Relaxed structures from a DFT study of O on Sb's site in GaSb (F-43m); O relaxed off the site

They can include metastable forms, forms that only their symmetry keeps from distorting, and reference structures, such as a clean host or a free molecule. Many lattices were held, and may come from another functional.

A supercell with the defect (32 Ga, 1 O and 31 Sb atoms, charge -1), relaxed in r2SCAN:
64
Lattice="0 12.2716 0 -12.2716 0 0 0 0 12.2716" pbc="T T T"
Ga -6.162 0.02 -0.001
Ga -3.006 3.046 0.001
Ga -12.244 6.106 0.003
Ga -3.045 9.222 0.095
Ga -11.136 1.134 0.219
Sb -7.814 4.458 1.424
Sb -1.401 10.875 1.36
Sb -4.582 1.514 1.53
Sb -4.642 7.627 1.539
Sb -10.754 7.691 1.532
Sb -1.38 4.453 1.567
Sb -7.818 10.886 1.563
O -10.999 1.271 2.215
Ga -6.197 3.033 2.999
Ga -9.238 6.074 3
Ga -3.027 6.054 3.048
Ga -6.214 9.244 3.047
Ga -0.134 9.231 2.984
Ga -3.044 12.138 2.987
Ga -9.578 0.188 3.064
Ga -12.08 2.693 3.066
Sb -4.637 4.557 4.547
Sb -7.708 7.631 4.545
Sb -1.562 1.421 4.589
Sb -7.754 1.538 4.561
Sb -10.732 4.519 4.564
Sb -1.554 7.652 4.587
Sb -10.849 10.707 4.588
Sb -4.619 10.716 4.59
Ga -3.066 3.047 6.075
Ga -6.122 6.146 6.087
Ga -0.01 6.121 6.108
Ga -9.223 9.2 6.071
Ga -3.075 9.194 6.147
Ga -6.151 12.262 6.108
Ga -9.189 3.081 6.167
Ga -0.023 12.246 6.193
Sb -1.561 4.595 7.629
Sb -7.678 10.709 7.625
Sb -10.736 1.535 7.686
Sb -4.534 1.504 7.671
Sb -7.635 4.633 7.658
Sb -10.765 7.734 7.671
Sb -4.606 7.66 7.673
Sb -1.544 10.722 7.736
Ga -6.046 3.105 9.153
Ga -0.051 3.079 9.191
Ga -9.165 6.219 9.151
Ga -3.043 6.151 9.207
Ga -6.118 9.228 9.201
Ga -9.192 12.219 9.191
Ga -2.969 0.02 9.342
Ga -12.247 9.298 9.344
Sb -7.592 1.532 10.612
Sb -10.736 4.675 10.614
Sb -4.557 4.605 10.759
Sb -7.664 7.711 10.751
Sb -1.534 7.674 10.787
Sb -4.592 10.732 10.785
Sb -1.308 1.52 10.93
Sb -10.751 10.961 10.933
Ga -9.344 2.922 12.022
Ga -6.195 6.077 12.265
Ga -9.223 9.261 12.268

A supercell with the defect (108 Ga, 1 O and 107 Sb atoms, charge -1), relaxed in r2SCAN:
216
Lattice="0 18.4074 0 -18.4074 0 0 0 0 18.4074" pbc="T T T"
Ga -12.323 0.027 -0.001
Ga -6.112 0.009 0.01
Ga -3.002 3.044 0
Ga -9.207 3.065 -0.001
Ga -6.113 6.127 0.009
Ga -15.345 9.202 -0.001
Ga -9.225 9.184 0.006
Ga -3.056 9.194 0.005
Ga -18.401 12.297 0.012
Ga -12.284 12.294 0.008
Ga -6.132 12.278 0.015
Ga -15.364 15.405 0.001
Ga -9.215 15.352 0.005
Ga -2.997 15.415 0.108
Ga -17.295 1.113 0.234
Sb -13.955 4.454 1.434
Sb -1.352 17.057 1.376
Sb -10.758 1.537 1.527
Sb -4.56 1.517 1.546
Sb -7.664 4.592 1.533
Sb -10.786 7.621 1.513
Sb -4.544 7.617 1.549
Sb -16.874 7.652 1.527
Sb -13.817 10.743 1.534
Sb -7.681 10.727 1.538
Sb -1.532 10.741 1.534
Sb -16.891 13.847 1.547
Sb -4.593 13.818 1.54
Sb -10.792 13.864 1.547
Sb -7.667 16.876 1.534
Sb -1.364 4.429 1.565
Sb -13.977 17.041 1.566
O -17.161 1.245 2.231
Ga -12.343 3.057 3.025
Ga -15.355 6.064 3.022
Ga -0.128 15.383 3
Ga -3.026 18.28 3
Ga -9.211 0.007 3.054
Ga -15.73 0.188 3.07
Ga -18.221 2.675 3.07
Ga -6.117 3.047 3.051
Ga -2.958 6.036 3.053
Ga -9.225 6.115 3.051
Ga -18.403 9.198 3.056
Ga -12.294 9.18 3.052
Ga -6.122 9.17 3.061
Ga -15.362 12.29 3.051
Ga -9.239 12.286 3.06
Ga -3.084 12.263 3.071
Ga -6.147 15.325 3.074
Ga -12.371 15.448 3.054
Sb -1.571 1.429 4.612
Sb -13.913 1.543 4.553
Sb -7.668 1.529 4.592
Sb -16.866 4.493 4.551
Sb -10.781 4.581 4.57
Sb -4.583 4.584 4.586
Sb -13.831 7.623 4.568
Sb -7.685 7.651 4.586
Sb -1.519 7.651 4.593
Sb -16.878 10.738 4.593
Sb -10.759 10.724 4.585
Sb -4.61 10.719 4.603
Sb -13.825 13.825 4.585
Sb -7.69 13.797 4.604
Sb -1.55 13.799 4.595
Sb -16.977 16.837 4.611
Sb -10.756 16.89 4.593
Sb -4.608 16.857 4.596
Ga -12.333 0.002 6.09
Ga -9.227 3.058 6.104
Ga -3.053 3.05 6.117
Ga -12.28 6.129 6.123
Ga -6.131 6.124 6.113
Ga 0.001 6.074 6.089
Ga -15.351 9.177 6.106
Ga -9.209 9.203 6.121
Ga -3.066 9.187 6.131
Ga -12.286 12.278 6.112
Ga -6.144 12.264 6.138
Ga -0.011 12.274 6.122
Ga -9.221 15.343 6.131
Ga -3.083 15.324 6.135
Ga -15.357 15.356 6.116
Ga -6.133 18.397 6.124
Ga -15.328 3.081 6.173
Ga -0.039 18.368 6.187
Sb -10.767 1.529 7.641
Sb -7.683 4.592 7.641
Sb -16.883 7.641 7.644
Sb -13.822 10.73 7.641
Sb -16.884 1.523 7.675
Sb -4.595 1.521 7.66
Sb -13.797 4.613 7.693
Sb -1.533 4.584 7.664
Sb -10.744 7.669 7.655
Sb -4.607 7.657 7.664
Sb -7.677 10.729 7.67
Sb -1.536 10.736 7.666
Sb -16.889 13.816 7.658
Sb -10.75 13.799 7.664
Sb -4.611 13.799 7.682
Sb -1.568 16.842 7.712
Sb -13.823 16.873 7.664
Sb -7.672 16.872 7.667
Ga -15.347 -0.001 9.21
Ga -9.207 0.003 9.192
Ga -12.263 3.067 9.209
Ga -6.137 3.064 9.177
Ga 0 3.06 9.21
Ga -15.342 6.146 9.21
Ga -9.197 6.139 9.185
Ga -3.067 6.127 9.197
Ga -12.274 9.216 9.185
Ga -6.133 9.2 9.202
Ga 0.001 9.203 9.195
Ga -15.348 12.276 9.178
Ga -9.206 12.274 9.202
Ga -3.065 12.272 9.214
Ga -12.28 15.339 9.198
Ga -6.138 15.344 9.216
Ga -0.004 15.331 9.226
Ga -3.08 18.405 9.227
Sb -13.805 1.534 10.738
Sb -7.641 1.527 10.738
Sb -1.535 1.531 10.75
Sb -16.873 4.602 10.739
Sb -10.718 4.604 10.731
Sb -4.611 4.593 10.728
Sb -13.805 7.693 10.732
Sb -7.668 7.667 10.736
Sb -1.536 7.673 10.729
Sb -10.74 10.74 10.736
Sb -4.601 10.736 10.744
Sb -16.883 10.77 10.74
Sb -13.816 13.797 10.73
Sb -7.672 13.806 10.745
Sb -10.735 16.871 10.729
Sb -1.536 13.806 10.769
Sb -16.877 16.874 10.751
Sb -4.608 16.877 10.771
Ga -18.389 0.02 12.294
Ga -12.263 0 12.263
Ga -6.103 0.015 12.331
Ga -15.341 3.065 12.276
Ga -9.167 3.075 12.259
Ga -3.08 3.064 12.273
Ga -6.127 6.139 12.272
Ga -0.001 6.142 12.263
Ga -12.254 6.155 12.25
Ga -15.338 9.239 12.26
Ga -9.197 9.211 12.27
Ga -3.059 9.21 12.279
Ga -18.396 12.311 12.329
Ga -12.27 12.279 12.273
Ga -6.127 12.281 12.28
Ga -15.342 15.331 12.276
Ga -9.199 15.348 12.28
Ga -3.055 15.358 12.309
Sb -16.861 1.546 13.833
Sb -10.706 1.535 13.775
Sb -13.785 4.619 13.773
Sb -7.647 4.602 13.819
Sb -1.55 4.612 13.781
Sb -16.877 7.7 13.776
Sb -10.729 7.681 13.809
Sb -4.596 7.675 13.813
Sb -7.665 10.745 13.811
Sb -1.529 10.743 13.828
Sb -13.81 10.759 13.818
Sb -10.736 13.812 13.814
Sb -4.597 13.813 13.826
Sb -13.793 16.86 13.784
Sb -7.671 16.881 13.83
Sb -1.506 16.9 13.845
Sb -4.529 1.528 13.89
Sb -16.883 13.883 13.891
Ga -12.219 3.098 15.283
Ga -0.047 3.086 15.335
Ga -9.185 6.149 15.345
Ga -3.066 6.131 15.344
Ga -15.308 6.188 15.281
Ga -12.262 9.223 15.345
Ga -6.124 9.217 15.347
Ga -9.194 12.284 15.347
Ga -12.278 15.342 15.348
Ga -15.322 18.36 15.336
Ga -9.214 0.007 15.359
Ga -6.111 3.069 15.363
Ga -18.404 9.197 15.357
Ga -15.344 12.296 15.361
Ga -3.044 12.299 15.366
Ga -6.113 15.365 15.365
Ga -2.93 0.027 15.481
Ga -18.382 15.479 15.486
Sb -13.748 1.544 16.763
Sb -16.866 4.664 16.762
Sb -7.663 1.533 16.884
Sb -10.727 4.608 16.865
Sb -4.57 4.588 16.901
Sb -1.525 7.644 16.89
Sb -13.802 7.681 16.866
Sb -7.651 7.676 16.887
Sb -16.878 10.745 16.885
Sb -4.589 10.746 16.888
Sb -10.735 10.756 16.886
Sb -13.824 13.836 16.9
Sb -7.665 13.819 16.887
Sb -1.534 13.851 16.916
Sb -10.766 16.886 16.895
Sb -4.56 16.876 16.912
Sb -1.299 1.523 17.077
Sb -16.884 17.109 17.08
Ga -15.509 2.902 18.192
Ga -18.384 6.087 18.405
Ga -12.351 6.058 18.396

A supercell with the defect (32 Ga, 1 O and 31 Sb atoms, charge -1), relaxed in HSE06 with r2SCAN's correction to the forces for the k-mesh:
64
Lattice="0 12.2056 0 -12.2056 0 0 0 0 12.2056" pbc="T T T"
Ga -6.132 0.025 0.011
Ga -2.994 3.037 0.014
Ga -12.183 6.079 0.013
Ga -6.163 6.051 0.002
Ga -9.173 9.217 0.008
Ga -3.031 9.177 0.108
Ga -11.091 1.12 0.219
Sb -7.769 4.442 1.428
Sb -1.399 10.815 1.372
Sb -4.56 1.512 1.533
Sb -4.622 7.592 1.541
Sb -10.698 7.655 1.531
Sb -1.38 4.438 1.571
Sb -7.774 10.831 1.569
O -10.946 1.264 2.217
Ga -6.164 3.024 2.995
Ga -9.19 6.047 2.993
Ga -3.016 6.031 3.044
Ga -6.182 9.197 3.045
Ga -0.13 9.185 2.983
Ga -3.03 12.082 2.985
Ga -9.52 0.187 3.067
Ga -12.025 2.689 3.066
Sb -10.677 4.502 4.548
Sb -4.613 4.54 4.537
Sb -7.671 7.596 4.534
Sb -1.558 1.423 4.579
Sb -7.709 1.537 4.551
Sb -1.546 7.617 4.574
Sb -10.788 10.653 4.58
Sb -4.595 10.665 4.576
Ga -6.114 0 6.087
Ga -3.051 3.04 6.059
Ga -9.142 3.071 6.145
Ga -6.094 6.117 6.067
Ga -0.009 6.094 6.086
Ga -9.172 9.157 6.056
Ga -3.058 9.152 6.124
Ga -0.027 12.184 6.169
Sb -4.51 1.505 7.644
Sb -7.598 4.613 7.631
Sb -1.548 4.578 7.602
Sb -4.581 7.625 7.638
Sb -10.707 7.697 7.639
Sb -7.63 10.659 7.594
Sb -10.679 1.53 7.652
Sb -1.538 10.671 7.704
Ga -6.018 3.092 9.118
Ga -9.121 6.19 9.116
Ga -9.139 12.161 9.148
Ga -0.044 3.069 9.152
Ga -3.027 6.125 9.167
Ga -6.081 9.183 9.163
Ga -2.953 0.026 9.304
Ga -12.183 9.253 9.302
Sb -7.554 1.529 10.568
Sb -10.678 4.655 10.572
Sb -4.534 4.587 10.709
Sb -1.527 7.641 10.739
Sb -7.623 7.676 10.702
Sb -4.566 10.681 10.739
Sb -1.305 1.524 10.879
Sb -10.688 10.904 10.875
Ga -9.294 2.912 11.971

A supercell with the defect (32 Ga, 1 O and 31 Sb atoms, charge -1), relaxed in PBEsol with r2SCAN's correction to the forces for the k-mesh:
64
Lattice="0 12.2541 0 -12.2541 0 0 0 0 12.2541" pbc="T T T"
Ga -6.162 0.025 0.016
Ga -3.003 3.035 0.008
Ga -12.233 6.098 0.023
Ga -6.178 6.083 0.013
Ga -9.222 9.252 0.002
Ga -3.022 9.233 0.096
Ga -11.125 1.13 0.242
Sb -1.346 10.921 1.303
Sb -7.797 4.463 1.433
Sb -4.581 1.519 1.541
Sb -4.621 7.64 1.546
Sb -10.741 7.685 1.543
Sb -1.382 4.443 1.578
Sb -7.817 10.876 1.573
O -10.971 1.287 2.241
Ga -6.191 3.037 3.011
Ga -9.226 6.069 3.009
Ga -6.207 9.246 3.049
Ga -0.141 9.243 2.962
Ga -3.025 12.121 2.964
Ga -9.553 0.188 3.088
Ga -12.069 2.704 3.088
Ga -3.015 6.054 3.05
Sb -4.631 4.564 4.548
Sb -7.696 7.627 4.545
Sb -1.576 1.419 4.592
Sb -7.735 1.541 4.577
Sb -10.719 4.524 4.576
Sb -1.542 7.659 4.582
Sb -10.843 10.687 4.594
Sb -4.602 10.717 4.585
Ga -6.133 0.002 6.115
Ga -3.072 3.047 6.076
Ga -6.116 6.144 6.089
Ga -0.006 6.124 6.113
Ga -9.215 9.184 6.071
Ga -3.072 9.186 6.142
Ga -9.182 3.078 6.178
Ga -0.031 12.232 6.195
Sb -1.559 4.591 7.627
Sb -7.669 10.697 7.619
Sb -10.729 1.533 7.692
Sb -4.527 1.509 7.684
Sb -7.626 4.632 7.66
Sb -10.75 7.728 7.68
Sb -4.599 7.656 7.67
Sb -1.548 10.707 7.737
Ga -6.045 3.108 9.159
Ga -0.071 3.062 9.2
Ga -3.041 6.143 9.2
Ga -9.153 6.209 9.157
Ga -6.113 9.218 9.195
Ga -9.198 12.187 9.193
Ga -2.967 0.023 9.343
Ga -12.233 9.286 9.341
Sb -7.592 1.523 10.605
Sb -10.734 4.667 10.612
Sb -4.55 4.606 10.759
Sb -7.652 7.706 10.751
Sb -1.53 7.663 10.781
Sb -4.592 10.725 10.781
Sb -1.303 1.483 10.95
Sb -10.774 10.953 10.944
Ga -9.323 2.932 12.023
